copper iron tin sulfide in P-42m / r2SCAN meta-GGA / unit-cell parameter a 5.448 Å / c-axis lattice parameter 5.310 Å / crystallographic density Dx 4.529 g/cm3 / average nearest-neighbour interatomic distance 2.320 Å / mean bond length at the Fe site for 4-fold coordination 2.319 Å [experiment: a = 5.414, c = 5.414 Å (diffraction); Cu2FeSnS4 (tetragonal (stannite), I-42m): density = 4.44 g/cm³ (calculated from lattice parameters, X-ray)]
CaMg4Ir in Pmma / r2SCAN meta-GGA / unit-cell parameter a 8.705 Å / lattice parameter b 4.243 Å / c-axis lattice parameter 7.501 Å
InLuO3 in Pnma / HSE06 hybrid DFT / unit-cell parameter a 5.710 Å / lattice parameter b 8.187 Å / c-axis lattice parameter 5.405 Å / crystallographic density Dx 8.879 g/cm3 / average nearest-neighbour interatomic distance 2.139 Å / shortest interatomic distance d_min 2.111 Å [experiment: InLuO3 (P63cm): density = 8.3 g/cm³]
Cr2H4K2MgO10 in P-1, S_O (site 2 of 5), substituted fraction x = 1/20 / HSE06 hybrid DFT / unit-cell parameter a 5.815 Å / lattice parameter b 6.602 Å / c-axis lattice parameter 7.744 Å / mean separation between the doped site and its nearest neighbour (NN) 2.074 Å / relative variation of the volume per atom 5.019 %
15R-zinc sulphide in R3m, Br_S (site 1 of 5), substituted fraction x = 1/15 / r2SCAN meta-GGA / unit-cell parameter a 3.846 Å / c-axis lattice parameter 47.37 Å / average distance from the dopant site to its 4 nearest neighbors 2.654 Å / relative variation of the volume per atom 3.312 %
SiS in Cmc21 / r2SCAN+rVV10 / unit-cell parameter a 3.313 Å / lattice parameter b 13.56 Å / c-axis lattice parameter 3.931 Å / crystallographic density Dx 2.262 g/cm3 / average nearest-neighbour interatomic distance 2.152 Å / mean bond length at the S site for 2-fold coordination 2.152 Å [experiment: SiS (phase not stated): density = 1.853 g/cm³ (288 K)]
Ir4Mg3Ta in P4/mmm / DFT (PBEsol) / unit-cell parameter a 4.378 Å / c-axis lattice parameter 6.209 Å
HfN2Sc in R-3m / r2SCAN meta-GGA / unit-cell parameter a 3.189 Å / c-axis lattice parameter 15.63 Å
AgGaLa6 in I4/mmm / r2SCAN meta-GGA / unit-cell parameter a 5.477 Å / c-axis lattice parameter 16.93 Å / crystallographic density Dx 6.613 g/cm3 / average nearest-neighbour interatomic distance 3.333 Å / shortest interatomic distance d_min 3.263 Å
SrSnF6 in R-3 / r2SCAN meta-GGA / unit-cell parameter a 6.160 Å / c-axis lattice parameter 15.17 Å
F6NbZn in P312 / r2SCAN meta-GGA / unit-cell parameter a 4.954 Å / c-axis lattice parameter 4.797 Å
CaF5V in C2/c, O_F (site 3 of 3), substituted fraction x = 1/20 / HSE06 hybrid DFT / unit-cell parameter a 9.018 Å / lattice parameter b 6.500 Å / c-axis lattice parameter 7.682 Å / mean separation between the doped site and its nearest neighbour (NN) 1.601 Å / relative variation of the volume per atom -0.553 %